Computed values

Task: estimate the DFT-r2SCAN result for SiGe [P21/m] (under +2% of biaxial strain in the (001) plane ({110} on the underlying cubic axes)).
Answer: theoretical widest gap in the density of states around E_F 0.595 eV and theoretical energy gap between occupied and unoccupied states 0.595 eV
In experiments on Si0.5Ge0.5 (alloy, amorphous), the optical gap is 1.45 eV (film, hydrogenated a-Si,Ge:H, about 50 at.% Ge, glow discharge, Tauc plot).

Q: What does DFT-HSE06 give for KLiTe [P4/nmm, tetragonal] ((001) biaxial strain, ε_∥ = +1.5%)?
A: The theoretical widest gap in the density of states around E_F is 3.349 eV and the theoretical energy gap between occupied and unoccupied states is 3.349 eV.

Q: What does GFN1-xTB (tight binding) give for SnSi₁₁ [Cm, monoclinic]?
A: The theoretical widest gap in the density of states around E_F is 0.256 eV and the theoretical energy gap between occupied and unoccupied states is 0.256 eV.

Task: estimate the PBE0@PBE result for W₂Se₃Te [P3m1, trigonal].
Answer: theoretical widest gap in the density of states around E_F 1.948 eV and theoretical energy gap between occupied and unoccupied states 1.948 eV

Q: What does DFT-PBEsol give for 3R-MoS2 [R3m] (under +1.5% of biaxial strain in the (0001) plane)?
A: The theoretical widest gap in the density of states around E_F is 0.615 eV and the theoretical energy gap between occupied and unoccupied states is 0.615 eV.

Q: What does HSE06@PBE give for a neutral O self-interstitial in alpha-BeO (36-atom simulation cell)?
A: The theoretical widest gap in the density of states around E_F is 8.426 eV and the theoretical energy gap between occupied and unoccupied states is 8.426 eV.
Experiment gives undoped BeO (P63mc) a band gap of 10.6 eV.

Task: estimate the BLYP result for Al replacing Si in ringwoodite (Mg₂SiO₄) (on 1 of 4 sublattice sites).
Answer: theoretical widest gap in the density of states around E_F 5.010 eV and theoretical energy gap between occupied and unoccupied states 0.000 eV
Measurements on undoped Mg2SiO4 (forsterite, Pnma) find a band gap of 8.7 eV (300 K, normal-incidence specular reflectance).

Q: What does DFT (LDA) give for a neutral Mg monovacancy in Mg₃ZnO₄ [Pm3̄m, cubic] (32-atom simulation cell) (remark: doubtful: the moment doesn't fit the electron count, so bands are partly filled on this k-mesh)?
A: The theoretical widest gap in the density of states around E_F is 2.451 eV and the theoretical energy gap between occupied and unoccupied states is 0.000 eV.

Q: What does DFT-HSE06 give for vanadium replacing Zr in cubic perovskite BaZrO₃ (on 1 of 8 sublattice sites) (remark: doubtful)?
A: The theoretical widest gap in the density of states around E_F is 2.910 eV.
Measurements on undoped BaZrO3 (Pm-3m) find a band gap of 4.97 eV (powder, 295 K, diffuse reflectance).

Task: estimate the DFT-PBEsol result for a neutral H interstitial in Al₂PAs [P4̄m2, tetragonal] (32-atom simulation cell).
Answer: theoretical widest gap in the density of states around E_F 0.870 eV and theoretical energy gap between occupied and unoccupied states 0.000 eV

Task: estimate the PBE+D3 result for Ge replacing Al in AlN [F4̄3m, cubic] (on 1 of 27 sublattice sites).
Answer: theoretical widest gap in the density of states around E_F 3.227 eV and theoretical energy gap between occupied and unoccupied states 0.000 eV
In the lab, undoped AlN (zincblende, F-43m) shows a band gap of 5.34 eV.

Task: estimate the PW91 result for In substituting for Cd (site 2 of 3) in MgCd3Te4 [R3m] (1 in 12).
Answer: theoretical widest gap in the density of states around E_F 0.790 eV and theoretical energy gap between occupied and unoccupied states 0.000 eV

Q: What does HSEsol give for Na5H7Se4O18 [P-1]?
A: The theoretical widest gap in the density of states around E_F is 5.195 eV and the theoretical energy gap between occupied and unoccupied states is 5.195 eV.

Task: estimate the DFT-HSE06 result for P replacing S in HfSSe [P3̄m1, trigonal] (12.5% P doping) (remark: doubtful).
Answer: theoretical widest gap in the density of states around E_F 0.761 eV, M_tot per cell 0.499 μB and largest single-site spin moment (m_max) 0.080 μB

Task: estimate the DFT-HSE06 result for Sn3Ge2Si11 [Cm].
Answer: theoretical widest gap in the density of states around E_F 0.333 eV and theoretical energy gap between occupied and unoccupied states 0.333 eV

Q: What does MS2 give for Ag replacing Cd (next to 2 Se and 2 Te) in Cd₄STe₂Se [Pmm2, orthorhombic] (25% Ag doping)?
A: The theoretical widest gap in the density of states around E_F is 0.401 eV and the theoretical energy gap between occupied and unoccupied states is 0.000 eV.

Task: estimate the DFT-HSE06 result for a neutral Cd self-interstitial in Cd₃S₂Se [P3m1, trigonal] (36-atom simulation cell).
Answer: theoretical widest gap in the density of states around E_F 1.060 eV

Q: What does WC give for Cu₂ZnSiSe₄ [I4̄, tetragonal]?
A: The theoretical widest gap in the density of states around E_F is 0.603 eV and the theoretical energy gap between occupied and unoccupied states is 0.603 eV.
Measurements on Cu2ZnSiSe4 (wurtz-stannite, Pmn21) find a band gap of 2.2 eV (300 K, indirect).

Q: What does DFT-HSE06 give for TiSn₃S₄Se₄ [P3m1, trigonal]?
A: The theoretical widest gap in the density of states around E_F is 0.977 eV and the theoretical energy gap between occupied and unoccupied states is 0.977 eV.

Task: estimate the DFT-HSE06 result for Ir substituting for Ta in LuTaO4 [P2/c] (1 in 4).
Answer: theoretical widest gap in the density of states around E_F 2.167 eV, theoretical energy gap between occupied and unoccupied states 1.524 eV, M_tot per cell 2 μB and largest single-site spin moment (m_max) 1.175 μB

Q: What does PBE+D3 give for N replacing O in SrCu₂O₂ [I4₁/amd, tetragonal] (12.5% N doping)?
A: The theoretical widest gap in the density of states around E_F is 1.525 eV and the theoretical energy gap between occupied and unoccupied states is 0.000 eV.
In the lab, undoped SrCu2O2 (I41/amd) shows a band gap of 3.3 eV (298 K).

Q: What does DFT-HSE06 give for a neutral Pb monovacancy in B1 PbSe (32-atom simulation cell)?
A: The theoretical widest gap in the density of states around E_F is 0.799 eV, the theoretical energy gap between occupied and unoccupied states is 0.000 eV, the M_tot per cell is 2 μB and the largest single-site spin moment (m_max) is 0.102 μB.
In the lab, undoped PbSe (halite, Fm-3m) shows a band gap of 0.27 eV.

Q: What does DFT-PBE give for W replacing Ta (site 1 of 2) in TaNb₂N₃ [Cm, monoclinic] (25% W doping)?
A: The theoretical widest gap in the density of states around E_F is 0.435 eV and the theoretical energy gap between occupied and unoccupied states is 0.000 eV.

Q: What does DFT (LDA) give for Se replacing Cl in Ca₃AsCl₃ [Pm3̄m, cubic] (on 1 of 12 sublattice sites)?
A: The theoretical widest gap in the density of states around E_F is 1.676 eV and the theoretical energy gap between occupied and unoccupied states is 0.000 eV.

Q: What does revTPSS give for S replacing Te in wurtzite MgTe (on 1 of 18 sublattice sites)?
A: The theoretical widest gap in the density of states around E_F is 2.672 eV and the theoretical energy gap between occupied and unoccupied states is 2.672 eV.
Measurements on undoped MgTe (β, wurtzite, P63mc) find a band gap of 3.49 eV (direct).

Q: What does PBE0@PBE give for a neutral O vacancy (4-fold site) in HfO2 [Pca21] (24-atom cell)?
A: The theoretical widest gap in the density of states around E_F is 3.180 eV and the theoretical energy gap between occupied and unoccupied states is 2.968 eV.
Experiment gives undoped HfO2 (monoclinic, P21/c) a band gap of 6.0 eV (approximate).

Task: estimate the DFT-PBE result for K replacing Rb in Rb₂SnF₆ [P3̄m1, trigonal] (on 1 of 6 sublattice sites).
Answer: theoretical widest gap in the density of states around E_F 5.173 eV and theoretical energy gap between occupied and unoccupied states 5.173 eV

Q: What does PBE+D3(BJ) give for Mo4Se5S3 [P1] (remark: doubtful: it relaxed to a cell whose proportions differ from the given one's by over 8%)?
A: The theoretical widest gap in the density of states around E_F is 0.729 eV and the theoretical energy gap between occupied and unoccupied states is 0.729 eV.

Task: estimate the HSE06@PBE result for InGa₃Se₃S [P3m1, trigonal].
Answer: theoretical widest gap in the density of states around E_F 1.500 eV and theoretical energy gap between occupied and unoccupied states 1.500 eV

Q: What does PBE+D3(BJ) give for Sn replacing Si in Ge₃Si₃N₈ [P31c, trigonal] (on 1 of 6 sublattice sites)?
A: The theoretical widest gap in the density of states around E_F is 2.861 eV and the theoretical energy gap between occupied and unoccupied states is 2.861 eV.

Q: What does revPBE+D3(BJ) give for Br replacing Se (next to 3 Ga) in InGaSe₂ [P6₃mc, hexagonal] (doped with 6.25% bromine and biaxially strained by -1.5% in the (0001) plane)?
A: The theoretical widest gap in the density of states around E_F is 0.568 eV and the theoretical energy gap between occupied and unoccupied states is 0.000 eV.

Task: estimate the PBE+D3(BJ) result for F replacing O (6-fold site) in hexagonal La₂O₃ [P3̄m1, trigonal] (doped with 11.1% fluorine and biaxially strained by -1% in the (0001) plane).
Answer: theoretical widest gap in the density of states around E_F 3.146 eV and theoretical energy gap between occupied and unoccupied states 0.000 eV
As measured, undoped La2O3 (P-3m1) has a band gap of 5.4 eV.